First-principles data

PBEsol+D3(BJ) predicts that Zn₃Cd₂MgO₆ in Cm ((100) biaxial strain, ε = +1.2%) has a calculated smallest direct gap of 0.488 eV.

DFT-PBE gives a sheet of BiSb5Te9 a calculated smallest direct gap of 0.918 eV.

HSE06@PBE predicts that ZnNaHBr₂ in Pmmm has a calculated smallest direct gap of 3.506 eV.

PBEsol+D3(BJ) predicts that Ga₈Se₇S in P3m1 has a calculated smallest direct gap of 0.736 eV.

DFT-PBE predicts that As₂Sb₂S₃Te₃ in Cm (remark: doubtful: the gap is so narrow that the bands may be crossed or inverted) has a calculated smallest direct gap of 0.162 eV.

hybrid DFT (HSE06) predicts that cubic perovskite CdCsBr₃ in Pm3̄m (keeping the CsGeBr₃ lattice) has a calculated smallest direct gap of 2.310 eV. In the lab, unstrained CdCsBr3 (P63/mmc) shows an optical gap of 4.1 eV (experimental value quoted from earlier work).

rVV10 predicts that AlBN₂ in Pmm2 (under 3 GPa pressure) has a calculated smallest direct gap of 2.889 eV.

AM05 predicts that In₃AlPAs₃ in Pm (under 3 GPa pressure) has a calculated smallest direct gap of 0.423 eV.